DFT results

With DFT-PBE, we obtain for orthorhombic Hf$_{3}$O$_{8}$Zr (#71) a lattice constant a of 6.470 Å, a lattice constant b of 6.883 Å, a lattice constant c of 6.891 Å, a density of 8.167 g/cm³, a mean distance to the nearest neighbour of 2.096 Å and a shortest distance between two atoms of 2.092 Å.
With PBE+D3(BJ), we obtain for hexagonal S$_{2}$Se$_{2}$TaW (#187) a lattice constant a of 3.290 Å and a lattice constant c of 12.33 Å.
As measured, H3ISr2 (P-3m1) has a = 4.26, c = 7.749 Å. Calculations on trigonal H$_{3}$ISr$_{2}$ (#164) with DFT-PBE yield a lattice constant a of 4.243 Å, a lattice constant c of 7.703 Å, a density of 4.219 g/cm³, a mean distance to the nearest neighbour of 2.672 Å and a shortest distance between two atoms of 2.465 Å.
With DFT-PBEsol, we obtain for the $\mathrm{Mg_{Pb}}$ defect in hexagonal PbTi$_{3}$ (#194) (doped with 16.7% magnesium and biaxially strained by +1.2% in the (0001) plane) a lattice constant a of 5.974 Å, a lattice constant c of 4.695 Å, a mean distance from the doped site to its 12 nearest neighbours of 2.941 Å and a change in volume per atom of -0.196 %.
With DFT-PBEsol, we obtain for the $\mathrm{Al_{Zn}}$ defect in rhombohedral Mg$_{3}$O$_{5}$Zn$_{2}$ (#166) (1/8 substitution) a lattice constant a of 3.004 Å, a lattice constant c of 36.72 Å, a mean distance from the doped site to its 6 nearest neighbours of 1.975 Å and a change in volume per atom of 0.622 %.
With DFT-PBE, we obtain for rhombohedral copper indium oxide (#160) a lattice constant a of 3.476 Å, a lattice constant c of 16.37 Å, a density of 6.119 g/cm³, a mean distance to the nearest neighbour of 2.077 Å and a shortest distance between two atoms of 2.025 Å.
Calculations on the $\mathrm{Hf_{Zr}}$ defect in rhombohedral MoS$_{4}$Zr (#160) (1/4 substitution) with r²SCAN+D3(BJ) yield a lattice constant a of 3.357 Å, a lattice constant c of 36.55 Å, a mean distance from the doped site to its 6 nearest neighbours of 2.506 Å and a change in volume per atom of -0.226 %.
Calculations on the $\mathrm{La_{Ba}}$ defect in rock-salt barium sulfide (6.25% La doping) with DFT-r2SCAN yield a lattice constant a of 6.380 Å, a mean distance from the doped site to its 6 nearest neighbours of 2.999 Å and a change in volume per atom of -1.970 %.
Measurements on Sb2Se3 (Pnma) find a = 11.741, b = 3.962, c = 11.585 Å (orthorhombic, 40 K, Pnma setting, powder XRD, on the paper's own axes) and a density of 5.81 g/cm³ (orthorhombic, 298 K). Calculations on orthorhombic antimony triselenide (#62) with PBE+D3(BJ) yield a lattice constant a of 11.68 Å, a lattice constant b of 3.987 Å, a lattice constant c of 11.32 Å, a density of 6.051 g/cm³, a mean distance to the nearest neighbour of 2.691 Å and a mean spacing of the layers of 5.839 Å.
With rev-vdW-DF2, we obtain for Cl substituting for Se (next to 3 Nb) in MoNbSe4 (P-6m2) (6.25% Cl) a lattice constant a of 3.363 Å, a lattice constant c of 12.92 Å, a mean distance from the doped site to its 3 nearest neighbours of 2.566 Å and a change in volume per atom of -0.479 %.
In experiments on Ge3N4 (P31c), a = 8.196, c = 5.93 Å (α). Calculations on Ge3N4 (P31c) with DFT-PBEsol yield a lattice constant a of 8.266 Å and a lattice constant c of 5.978 Å.
With DFT-PBE, we obtain for tetragonal CoFePd (#107) a lattice constant a of 2.812 Å and a lattice constant c of 9.830 Å.